a photodiode's simulation (drift-diffusion, with HSE06's gap and carriers and r2SCAN's spectrum) predicts that CuHg2AlS4 (space group I-4) has an efficiency-bandwidth product of 0.00 GHz and a photodiode quantum efficiency (QE) at 940 nm of 0.00 %. perturbation theory (r2SCAN) gives stannite Cu$_{2}$BeSnS$_{4}$ an ion-clamped dielectric constant passed to AMSET of 8.9. r2SCAN, with independent particles predicts that YPb$_{2}$ (space group I4$_{1}$/amd, No. 141) has a film k at 248 nm of 2.62 and a real part of the film's complex refractive index at 248 nm of 1.48. DFT-r2SCAN gives the (001) surface of CuAl3P2Te2 (space group P-4m2) an E$_{vac}$ − E$_{VBM}$ of 5.31 eV. DFT-r2SCAN predicts that SrMg$_{2}$Pd (space group Cmcm, No. 63) has a magnetic moment per atom of 0.00 Bohr magnetons per atom. DFT-r2SCAN predicts that LaAu$_{2}$Al$_{3}$ (space group C2/m, No. 12) has a rigidity modulus of 50 GPa and a Young's modulus of 130 GPa. DFT-r2SCAN gives Bi3FeMo2O12 (space group C2/c) a rigidity modulus of 38 GPa and a Young's modulus of 99 GPa. Meep, on r2SCAN gives MnCo2Al4 (space group I4/mmm) an ER of the wire-grid polarizer (WGP) at 193 nm of 21.0 dB and an optical transmission through the wire-grid polarizer (WGP) at 193 nm of 34 %. r2SCAN+rVV10 predicts that Na$_{2}$ZnSiO$_{4}$ (space group Pc, No. 7) has an average volume per atom of 12.3 Å³ per atom. Measurements on it find a volume of 12.51 Å³/atom (diffraction). r2SCAN, harmonic gives Hf8Ni4N (space group Imma) a largest vibrational wavenumber at the Brillouin-zone centre (r2SCAN, LO shift omitted) of 541 cm⁻¹, a phonon ω$_{min}$ (r2SCAN, negative if imaginary, else 0) of -7 cm⁻¹, a lowest Γ-point optical phonon frequency (r2SCAN, negative if imaginary) of 33 cm⁻¹, a highest phonon frequency calculated with r2SCAN of 542 cm⁻¹ and a r2SCAN minimum phonon frequency ω$_{min}$ over cell-doubling modes (< 0 if imaginary) of -7 cm⁻¹. DFT-r2SCAN gives La$_{2}$Pd$_{5}$Ga$_{3}$ (space group Ibam, No. 72) an average volume per atom of 19.4 Å³ per atom. DFT-r2SCAN predicts that the (110) surface of ZnPo (space group F-43m) has an E$_{vac}$ − E$_{VBM}$ of 4.89 eV. r2SCAN+rVV10 predicts that the spinel ZnSc$_{2}$O$_{4}$(311) surface has an E$_{surf}$ of 1.65 J/m^2. DFT-HSE06 predicts that Ac$_{2}$O$_{3}$ (space group P$\bar{3}$m1, No. 164) has a theoretical minimum direct band gap of 5.21 eV. G₀W₀@r2SCAN gives Y$_{2}$ZnS$_{4}$ (space group Pnma, No. 62) a theoretical minimum direct gap minus fundamental gap from G0W0, excluding exciton binding of 0.00 eV. DFT-r2SCAN predicts that CsKTiO$_{3}$ (space group C2/c, No. 15) has a theoretical energy band gap of 4.20 eV. DFT-r2SCAN gives ScHfTi$_{6}$N$_{8}$ (space group Fm$\bar{3}$m, No. 225) a ρ of 6.46 g cm⁻³, a decomposition energy (negative if stable) of 48 meV atom⁻¹, an energy of cohesion of 6.74 eV/atom and a DOS at the Fermi level of 0.42 per eV per atom. DFT-r2SCAN gives the YNi$_{3}$Si$_{2}$(211) surface (space group Imma, No. 74) (no spin) an E$_{surf}$ of 1.72 J/m^2. r2SCAN, for the best-conducting or the mean polarisation gives CaRh$_{6}$As$_{4}$ (space group P$\bar{6}$m2, No. 187) (remark: above a zero of ε1 at 0.65 eV that is too damped to count) an energy of the lowest-lying plasmon mode for the most conducting or the mean polarization of 21.51 eV. r2SCAN, for the best-conducting or the mean polarisation gives Ti$_{3}$CSe (space group Cmcm, No. 63) (remark: above a zero of ε1 at 0.30 eV that is too damped to count) an energy of the lowest-lying plasmon mode for the most conducting or the mean polarization of 20.63 eV. DFT-r2SCAN gives Fe$_{14}$CoGa (space group Cmmm, No. 65) a ΔE$_{f}$ of -0.06 eV/atom. r2SCAN+rVV10 predicts that MgCd3Te4 (space group Amm2) has a ΔE$_{f}$ of -0.64 eV/atom. HSE06+D3 gives YInTe3 (space group Cmc21) a magnetic moment per atom of 0.00 Bohr magnetons per atom. DFT-r2SCAN gives Er$_{2}$NiSn$_{6}$ (space group Cmmm, No. 65) a rigidity modulus of 45 GPa and a Young's modulus of 111 GPa.